DFT results

[DFT (r2SCAN)] rhombohedral AgGaNBr (#160), (11-20)-oriented surface, 8.3 Å thick layer: conduction band minimum below the vacuum level = 5.46 eV
[PBE+D3(BJ)] hexagonal GaSe (#187), ultrathin sheet, 4-layer slab: conduction band minimum below the vacuum level = 4.08 eV; vs measured: GaSe (phase not stated): electron affinity = 3.35 eV
[PBE+D3(BJ)] monoclinic BiSb₃Se₃Te₃ (#6), ultrathin sheet, 3-layer slab (remark: doubtful): conduction band minimum below the vacuum level = 4.28 eV
[r2SCAN+rVV10] thortveitite-type Cd₂As₂O₇, (110)-oriented surface, 5.5 Å thick layer: conduction band minimum below the vacuum level = 5.20 eV
[DFT (LDA)] orthorhombic ScGaO₃ (#62), (001)-oriented surface, 10.0 Å thick layer: conduction band minimum below the vacuum level = 3.98 eV
[BLYP+D3] monoclinic ZnPS₃ (#12), ultrathin sheet, 1 layer thick: conduction band minimum below the vacuum level = 3.38 eV
[PBE+D3] β-InSe, ultrathin sheet, 2-layer slab: conduction band minimum below the vacuum level = 4.48 eV; vs measured: InSe (layered, R3m): electron affinity = 4.45 eV (few layers)
[HSE06@PBE] BiSbSeTe₂, ultrathin sheet (remark: doubtful): conduction band minimum below the vacuum level = 3.90 eV
[DFT-PBE] wurtzite CdSe, (11-20)-oriented surface, 8.6 Å thick layer: conduction band minimum below the vacuum level = 4.20 eV; vs measured: CdSe (hexagonal, P63mc): electron affinity = 4.95 eV
[PBE+D3(BJ)] monoclinic Cu₂SnS₃, (010)-oriented surface, 11.4 Å thick layer: conduction band minimum below the vacuum level = 4.81 eV
[DFT (LDA)] ReAg2Cl6 (R-3), sheet, 2 layers: conduction band minimum below the vacuum level = 5.88 eV
[hybrid DFT (HSE06)] rutile-type SiO₂, (001)-oriented surface, 9.4 Å thick layer: conduction band minimum below the vacuum level = 3.44 eV; vs measured: SiO2 (amorphous): electron affinity = 0.9 eV (300 K, approximate)
[DFT-PBE] trigonal MgCd₂Te₃ (#156), (11-20)-oriented surface, 9.3 Å thick layer: conduction band minimum below the vacuum level = 3.81 eV
[vdW-DF2] MgCdCl4, neutral Mg vacancy in a sheet, 24-atom cell: conduction band minimum below the vacuum level = 8.19 eV
[HSE03] In2PAs (P3m1), (11-20) surface, 10.7 Å film: conduction band minimum below the vacuum level = 3.98 eV
[DFT (LDA)] GeSiO4 (Cmmm), (010) surface, 12.3 Å film: conduction band minimum below the vacuum level = 5.68 eV
[HSE06@PBE] tetragonal LaSi₂NbO₈ (#119), (100)-oriented surface, 3.5 Å thick layer: conduction band minimum below the vacuum level = 4.49 eV
[DFT (LDA)] GeBi2Te4 (R-3m), sheet, 1 layer: conduction band minimum below the vacuum level = 4.40 eV
[DFT (r2SCAN)] monoclinic Na₂Be₂O₃ (#14), (001)-oriented surface, 7.4 Å thick layer: conduction band minimum below the vacuum level = 1.26 eV
[DFT-PBEsol] hexagonal diamond Si, (0001)-oriented surface, H-terminated 12.7 Å slab: conduction band minimum below the vacuum level = 3.65 eV
[DFT (LDA)] Sb2Se3 (Pnma), sheet, 2 layers: conduction band minimum below the vacuum level = 4.45 eV; vs measured: Sb2Se3 (Pnma): electron affinity = 4.15 eV
[vdW-DF-cx] WSTe, S_Te[0] center in a sheet, 36 atoms/cell (remark: doubtful): conduction band minimum below the vacuum level = 3.34 eV
[DFT-PBE] rhombohedral NaYF₄ (#166), (11-20)-oriented surface, 5.7 Å thick layer: conduction band minimum below the vacuum level = 1.59 eV
[r2SCAN+D3(BJ)] In5NP3As (Imm2), (010) surface, 4.1 Å film: conduction band minimum below the vacuum level = 4.37 eV
[DFT-PBE] HfNI (R-3m), sheet, 2 layers: conduction band minimum below the vacuum level = 4.03 eV
[DFT-PBEsol] cubic C (#227), (110)-oriented surface, H-terminated 3.8 Å slab: conduction band minimum below the vacuum level = 1.11 eV
[PBE+D4] fluorite-type SrCl₂, (111)-oriented surface, 8.0 Å thick layer: conduction band minimum below the vacuum level = 2.02 eV
[HSE06@PBE] rhombohedral ordered GaTe₀.₅Se₀.₅ (#160), ultrathin sheet, 2-layer slab (remark: doubtful): conduction band minimum below the vacuum level = 3.59 eV
[DFT-PBEsol] trigonal Mg₂AsI (#156), (11-20)-oriented surface, 6.2 Å thick layer: conduction band minimum below the vacuum level = 4.08 eV
[DFT-PBEsol] hexagonal KMgAs (#186), (11-20)-oriented surface, 8.9 Å thick layer: conduction band minimum below the vacuum level = 2.05 eV
[DFT (LDA)] cubic Na₂PtH₆ (#225), (110)-oriented surface, 10.2 Å thick layer: conduction band minimum below the vacuum level = 2.90 eV
[HSE06@PBE] orthorhombic ordered Hf₀.₅Zr₀.₅O₂ (#65), (010)-oriented surface, 13.8 Å thick layer: conduction band minimum below the vacuum level = 3.13 eV